Calculated properties

## WZ gallium arsenide
HSE06 hybrid DFT results
calculated minimum vertical band gap: 1.137 eV
experimental value: GaAs (F-43m): band gap 1.42 eV (296 K, photoluminescence peak)

## Bi$_2$LiKO$_6$ (R32)
PBE0@PBE results
calculated minimum vertical band gap: 1.536 eV

## GeSb$_2$Se$_4$, ultrathin sheet, strained -0.75% along both in-plane axes
DFT-LDA results
remark: doubtful: the gap is so narrow that the bands may be crossed or inverted
calculated minimum vertical band gap: 0.412 eV

## ordered Si$_{0.5}$Ge$_{0.5}$ (R-3m), +3% equibiaxial strain in (10-10), other strain components zero
GGA-PBE results
remark: doubtful: the gap is so narrow that the bands may be crossed or inverted
calculated minimum vertical band gap: 0.023 eV

## AlB$_7$N$_8$ (Cmm2)
HSE06@PBE results
calculated minimum vertical band gap: 5.439 eV

## PbSrSbI (Pmm2), in the unit cell of SrPbAsI
HSE06@PBE results
calculated minimum vertical band gap: 1.455 eV

## GaScSi$_2$O$_7$ (C2)
GW (G₀W₀@PBE) results
calculated minimum vertical band gap: 6.373 eV

## ordered Hf$_{0.75}$Zr$_{0.25}$Se$_2$ (C2/m), under biaxial strain of +2% in the (100) plane
HSE06 hybrid DFT results
calculated minimum vertical band gap: 1.304 eV

## Zn$_3$SeTe$_2$ (I-4m2)
B3LYP results
calculated minimum vertical band gap: 2.380 eV

## ZrMnO$_3$ (R3c), under biaxial strain of -2% in the (0001) plane
GGA-PBE results
calculated minimum vertical band gap: 1.878 eV

## TiZrCa$_2$O$_6$ (P4mm)
GGA-PBEsol results
calculated minimum vertical band gap: 2.618 eV

## GaAl$_2$InS$_6$ (R3)
AM05 results
calculated minimum vertical band gap: 1.989 eV